| formula | space group | case | theory | remark | highest zone-center phonon frequency [cm-1] | experiment |
|---|---|---|---|---|---|---|
| NiRuAl₂ | #123 | - | DFT (PBE) | without LO-TO splitting | 373 | - |
| B1 BaO | - | at 1.5 gigapascals | DFT-LDA | without LO-TO splitting | 116 | BaO (Fm-3m) at ambient pressure: highest zone-centre phonon = 146 cm⁻¹ (infrared TO mode) |